Calculated properties

crystal	space group	system	method	remark	result	measured
Ga3P2Sb	I-4m2, no. 119	-	TASK	-	harmonic average of the effective mass of holes over crystal directions 0.192 m_0	-
wurtzite magnesium sulfide	P63mc, no. 186	-	PET-OMat-S (machine-learned potential)	-	atomic volume 23.1 Å^3/atom	MgS (Fm-3m): volume 17.61 Å³/atom (diffraction)
antifluorite lithium sulfide	Fm-3m, no. 225	-	DFT (PBEsol)	-	conduction-band effective mass 0.39 m_0	-
zircon-type LuPO4	I41/amd	-	DFT (PBE)	-	atomic volume 11.8 Å^3/atom	volume 11.40 Å³/atom (diffraction)
fcc rhenium	-	-	r2SCAN meta-GGA	-	atomic volume 14.8 Å^3/atom	Re (P63/mmc): volume 14.71 Å³/atom (diffraction)
HfTiN2	P-6m2	-	r2SCAN meta-GGA	-	electronic DOS in a window of about ±0.2 eV centered on the Fermi energy 0.273 states/eV per atom	-
tetragonal AuCsCl3 perovskite	-	-	DFT (PBEsol)	-	atomic volume 29.0 Å^3/atom	volume 30.49 Å³/atom (diffraction)
YNaSe2	R-3m, no. 166	-	DFT (PBEsol)	-	volumetric mass density 4.489 g cm⁻³; average nearest-neighbor distance 2.885 Å; lattice parameter a 4.087 Å; c 20.70 Å; ⟨d⟩ from the Y site to its 6 NNs 2.845 Å	a = 4.118, c = 20.82 Å (α-NaFeO2 type, hexagonal axes)
niobium nitride (NbN)	P-62m, no. 189	-	DFT (PBEsol)	-	phonon-limited in-plane resistivity ρab at 300 K 15.40 μΩ-cm; c-axis resistivity due to electron-phonon scattering at 300 K 16.73 μΩ-cm; electron-phonon interaction constant lambda 0.160; mean free path of electrons at 300 K 22.65 nm	NbN (phase not stated): resistivity 78 μΩ cm, resistivity 58 μΩ cm, electron–phonon coupling constant 0.95 (femtosecond pump-probe reflectivity)
antifluorite sodium oxide	-	[001] axis strained uniaxially by -1%	HSE06 hybrid DFT	-	calculated bandgap energy 3.42 eV	-
wurtzite InN	P63mc	+4.5% biaxial strain in the (0001) plane, other dimensions held	DFT (PBEsol)	-	strain energy 54.93 meV/atom; average in-plane normal stress (+ tensile, − compressive) 11.81 GPa	-
ScInN2	P3m1	-	DFT (PBEsol)	-	formation energy -0.90 eV per atom	-
Lu3TiH8	Pm-3m	-	DFT (PBE)	-	atomic volume 9.6 Å^3/atom	-
Al3PN2	P3m1, no. 156	-	TPSS	-	electronic DOS in a window of about ±0.2 eV centered on the Fermi energy 0.113 states/eV per atom	-
ZnCdO2	P3m1, no. 156	-	PET-OMAD-S (machine-learned potential)	without LO-TO splitting	top zone-centre optical mode 532 cm^-1	-
CdBeSSe	P3m1, no. 156	biaxial ε∥ = -1.5%, (0001) plane	DFT (PBEsol)	-	B0 68 GPa	-
Al2AsSb	P-4m2	+1.5% biaxial strain in the (001) plane, other dimensions held	GW (G₀W₀@PBE)	-	calculated bandgap energy 1.28 eV	-
Ti2CGe MAX phase	-	-	DFT-LDA	-	atomic volume 12.7 Å^3/atom	-
AgNi3Mg4Sb4	P-43m, no. 215	-	DFT-LDA	-	calculated bandgap energy 0.00 eV	-
V	Im-3m	-	DFT (PBEsol)	-	atomic volume 13.0 Å^3/atom	volume 13.85 Å³/atom (diffraction)
MoZr2C	P63/mmc, no. 194	-	DFT (PBEsol)	-	lowest zone-center optical phonon frequency (negative if imaginary) -68.37 cm^-1	-
Tl3Lu	Pm-3m, no. 221	-	WC	-	calculated bandgap energy 0.00 eV	-
alpha-titanium	P63/mmc, no. 194	biaxial ε∥ = -1.6%, (0001) plane	DFT (PBEsol)	-	ρλ figure of merit for basal-plane transport 12.98 10⁻¹⁶ Ω m²; ρλ figure of merit for c-axis transport 9.512 10⁻¹⁶ Ω m²; strain energy 5.418 meV/atom; average in-plane normal stress (+ tensile, − compressive) -3.289 GPa	-
LuAuSn	P63mc	-	DFT (PBEsol)	-	atomic volume 22.1 Å^3/atom	LuAuSn (F-43m): volume 23.58 Å³/atom (diffraction)
Sc3AlN4	I4/mmm	+1% biaxial strain in the (001) plane	optB88-vdW	-	harmonic average of the effective mass of holes over crystal directions 0.350 m_0	-
Li3Na3Sb2	P-6m2, no. 187	-	BLYP+D3(BJ)	-	atomic volume 22.0 Å^3/atom	-
GeSi3	P3m1, no. 156	biaxial ε∥ = -1.6%, (0001) plane	PET-OMat-S (machine-learned potential)	-	strain energy 6.923 meV/atom; average in-plane normal stress (+ tensile, − compressive) -3.391 GPa	-
Co2ZrSi2	Fmmm, no. 69	-	PET-OMAD-S (machine-learned potential)	-	ΘD (elastic) 558.8 K	-
VMoN2	P-6m2, no. 187	-	r2SCAN meta-GGA	-	bulk resistivity at room temperature 16.9 μΩ-cm	-
titanium orthosilicate (TiSiO4)	I-4m2, no. 119	-	PET-OMat-S (machine-learned potential)	without LO-TO splitting	top zone-centre optical mode 774 cm^-1	-
LiBaF3	Pm-3m	at 8 GPa	DFT (PBEsol)	-	lattice parameter a 3.847 Å; volumetric mass density 5.868 g cm⁻³; average nearest-neighbor distance 2.083 Å; shortest F–X distance (X in the first shell) 1.924 Å; longest F–neighbour distance in the first coordination sphere 1.924 Å; ΔV/V0 -7.935 %	LiBaF3 (perovskite, Pm-3m) at ambient pressure: a = 3.995 Å; LiBaF3 (Pm-3m) at ambient pressure: density 5.2 g/cm³
L12 Pt3Lu	Pm-3m, no. 221	-	r2SCAN meta-GGA	-	electronic DOS in a window of about ±0.2 eV centered on the Fermi energy 0.675 states/eV per atom; mean Fermi speed 4.148 10⁵ m/s	-